DFT results

| Crystal | Symmetry | System | Method | Remark | Theoretical E_gap [eV] | experiment |
|---|---|---|---|---|---|---|
| Li3In(110) slab | No. 225 | 4.7 Å film | DFT (PBE) | - | 0.00 | - |
| BaNi2As2(001) slab | No. 12 | 7.9 Å film | DFT (PBE) | - | 0.00 | bulk BaNi2As2 (C2/m): band gap 0 eV (a metal, no gap) |
| galena (lead sulfide) | - | (110) face, 8.5 Å film | DFT (PBEsol) | - | 1.33 | bulk PbS (Fm-3m): band gap 0.41 eV (bulk) |
| WTaO4 | No. 113 | - | DFT (PBE) | - | 0.00 | - |
| CsRbAl2As2O7 | No. 44 | - | DFT (PBEsol) | - | 3.64 | - |
| silica (SiO2) | - | (110)-cut slab, about 11 Å thick, with Se for the outermost O | DFT (PBE) | - | 2.74 | - |
| scandium tantalate (ScTaO4) | No. 119 | - | HSEsol | - | 4.09 | - |
| lithium bismuthide (Li3Bi) | No. 71 | - | DFT (PBE) | - | 0.23 | Li3Bi (Fm-3m): band gap 0.7 eV (thermal gap) |
| KHg2(100) slab | No. 74 | 5.1 Å film | DFT (r2SCAN) | - | 0.00 | bulk KHg2 (Imma): band gap 0 eV (a metal, no gap) |
| ordered Ga0.2Al0.8As(100) slab | No. 44 | 8.1 Å film | DFT (PBE) | doubtful: the k-points may have missed a band edge, or a crossing of bands | 1.20 | - |
| CaPbF4(010) slab | No. 11 | 3.8 Å film | PBEsol+D3 | - | 5.19 | - |
| CaMgH4(001) slab | No. 11 | 12.0 Å film | DFT (PBEsol) | - | 2.61 | - |
| MgCd2Zn2Te5 | R3m | - | hybrid DFT (HSE06) | - | 1.71 | - |
| Ge2Sb2Se5 | No. 8 | - | TPSS | doubtful: so small a gap may close between the k-points | 0.06 | - |
| ordered Cs0.5Rb0.5Cl(110) slab | No. 123 | 6.7 Å film | HSE06@PBE | - | 5.77 | - |
| GaAlN2 | - | (11-20) film, about 8 Å thick | HSE06@PBE | - | 3.28 | - |
| AgCu2Al3(110) slab | No. 10 | 4.8 Å film | DFT-LDA | - | 0.00 | - |
| TaVRu2(110) slab | No. 123 | 4.1 Å film | DFT (PBE) | - | 0.00 | - |
| Mg4SnGeSi2N8 | P1 | - | WC | - | 2.78 | - |
| ordered Mg0.5Zn0.5O | No. 8 | - | DFT (PBEsol) | - | 1.87 | Mg0.5Zn0.5O (alloy): band gap 4.5 eV (film) |
| YLuSi2O7 | No. 5 | - | HSE06@PBE | - | 6.64 | - |
| S phase (MgCuAl2) | - | - | PBE+D3 | - | 0.00 | - |
| Mg4Se3Te | Cm | - | DFT (PBEsol) | - | 1.88 | - |
| SnGeSe2 | P21/m | - | HSE06@PBE | - | 0.99 | - |